crystal; space group; case; method; remark; result; observed
tetragonal InAlP2; P-4m2; under uniaxial strain of -0.5% in the [110] direction; HSE06; -; theoretical smallest direct gap 2.336 eV; Al0.5In0.5P (alloy, F-43m): smallest direct gap 2.69 eV (film, 5 K)
monoclinic Hf2ZrSiS8; Cm; -; PBE; -; hole mass (harmonic mean over directions) 1.427 m_e; -
tetragonal Ru3Rh2Al5; P4/mmm; under biaxial strain of +2% in the (100) plane; PBE; doubtful: the k-mesh, or the interpolation on it, may be too coarse; density of states at the Fermi level 0.557 states/eV per atom; -
trigonal W2NbCrN4; P3m1; under biaxial strain of -2% in the (0001) plane; r2SCAN; doubtful; energy relative to the unstrained cell 19.27 meV/atom; -
rhombohedral InCrO3; R3c; under biaxial strain of +1% in the (11-20) plane; PBE; -; net moment 0.60 μB per atom; -
trigonal GaBN2; P3m1; under biaxial strain of -0.8% in the (0001) plane; HSE06@PBE; -; theoretical band gap 4.34 eV; -
Ca2In3As3; P4mm; -1% uniaxial strain along [110]; LDA; -; density of states within about 0.2 eV of the Fermi level 0.280 states/eV per atom; -
alpha-terbium; -; -; PBEsol; -; theoretical band gap 0.00 eV; band gap 0 eV (a metal, no gap)
tetragonal La2CrO4; I4/mmm; -; SevenNet-l3i5 (machine-learned potential); -; lowest optical phonon at the zone centre (negative if imaginary) -101.6 cm⁻¹; -
monoclinic Cu3Al5; Pm; under uniaxial strain of -1% in the [100] direction; PBE; -; "lattice constant a 4.533 Å; lattice constant b 2.801 Å; lattice constant c 9.232 Å; density 4.686 g/cm³; mean distance to the nearest neighbour 2.624 Å; shortest distance from Al to its first shell of neighbours 2.563 Å"; -
orthorhombic Ba4PbZr5O15; Cmmm; -; PBE; without LO-TO splitting; top optical phonon 746 cm⁻¹; -
monoclinic ZrPtS4; P2/m; [010] axis strained by +2%, remaining dimensions unchanged; PET-OMAD-S+D3(BJ) (machine-learned potential); -; "energy relative to the unstrained cell 3.762 meV/atom; uniaxial stress, positive in tension 3.177 GPa"; -